BeLiB$_{5}$As (space group C2/m) was studied in HSE06, where its theoretical band gap equals 3.0 eV.
Within r²SCAN, Th4Os3 (space group I-43d) is found to have a formation energy per atom of -0.3 eV atom⁻¹.
The (12-32) surface of CdZnS2 (space group R32) was studied in r2SCAN+rVV10, where its specific surface energy equals 0.4 J/m2.
Ni2SiO4 (space group Pnma) was studied in r2SCAN+U, where its site magnetic moment (max.) equals 1.72 μ_B, its magnetization equals 0.00 T and its energy gain of the FM state over the most stable alternative spin configuration equals -4 meV per magnetic atom. In experiments on it, the ordered moment is 2.08 μB (for Ni, the larger of two sites' moments, at 2 K, by neutron diffraction, on a powder).